r²SCAN gives AuSb2 [Pa-3] a mean atomic volume of 25.4 A^3/atom. As measured, it has a volume of 24.60 Å³/atom (diffraction).
SevenNet-0 (machine-learned potential) predicts that VTa2CN2 [No. 156] has a mean atomic volume of 10.6 A^3/atom.
PW91 predicts that bcc sodium (at a pressure of 4 GPa) has a mean atomic volume of 27.2 A^3/atom. In experiments on Na (Im-3m) at ambient pressure, the volume is 39.49 Å³/atom (293 K, diffraction).
PET-MAD-S 1.6 (machine-learned potential) predicts that Nb2SC MAX phase [No. 194] has a mean atomic volume of 14.0 A^3/atom.